When the Mg2CdHgTe4 (11-20) surface in P3m1, no. 156 (slab thickness = 4.6 Å) is calculated with DFT-HSE06, the electron affinity (EA) is 3.1 eV.

We ran DFT-PBEsol on a Ni atom occupying an Al lattice site (site 1 of 6) in TaNb3Al12 in P2/m, no. 10 (on 1 of 24 sublattice sites) and found that its electronic DOS in a window of about ±0.4 eV centered on the Fermi energy is 0.370 states/eV per atom, its spin polarisation in the vicinity of the Fermi level is -5.75 %, its total spin magnetic moment of the cell is 0.561 μ_B and its largest local magnetic moment (spin contribution) is 0.281 μ_B.

We ran DFT-PBEsol on a Sb atom occupying a Mo lattice site (site 3 of 4) in TiMo7N8 in P-6m2, no. 187 (4.76% Sb doping) and found that its electronic DOS in a window of about ±0.4 eV centered on the Fermi energy is 0.395 states/eV per atom.

When the (0001) surface of Fe3Co4Ge2 in P-3m1 (14.8 Å film) is calculated with DFT-r2SCAN, the work function is 4.0 eV.

When the (001) surface of SrRuPb2O6 in P21/c (12.4 Å film) is calculated with DFT-PBEsol, the surface energy σ is 0.6 J m⁻².

When In3AlO6 in P-6m2, no. 187 is calculated with SevenNet-0 (machine-learned potential), the ΔEf is -1.9 eV atom⁻¹.

We ran r2SCAN+rVV10 on stibnite Sb2S3 in Pnma, no. 62 and found that its cell length a is 11.47 Å, its cell parameter along the b axis is 3.839 Å and its unit-cell parameter c is 11.21 Å. In experiments on it, a = 11.334 Å (powder XRD, on the paper's own axes).

We ran DFT-PBEsol on the BaCuCrTe3 (010) surface in P21/m, no. 11 (slab thickness = 10.5 Å) and found that its work function is 3.8 eV.

We ran DFT-r2SCAN on a Hg atom occupying an Ag lattice site (site 1 of 2) in Ag3F8 in P21/c, no. 14 (16.7% Hg doping) and found that its electronic DOS in a window of about ±0.4 eV centered on the Fermi energy is 0.192 states/eV per atom.

We ran MACE-MPA-0+D3(BJ) (machine-learned potential) on an As atom occupying a S lattice site (5-fold site) in Na2GeS3 in P21/c, no. 14 (on 1 of 12 sublattice sites) and found that its substitution energy is 2.3 eV.

When a P atom occupying a C lattice site (site 2 of 2) in TiNbC in R3m, no. 160 (on 1 of 8 sublattice sites) is calculated with DFT-PBEsol, the substitution energy is 0.9 eV.

We ran DFT-r2SCAN on a neutral missing Cu atom in NiCuSn2 in Pmma, no. 51 (32 atoms per supercell) and found that its electronic DOS in a window of about ±0.4 eV centered on the Fermi energy is 0.460 states/eV per atom.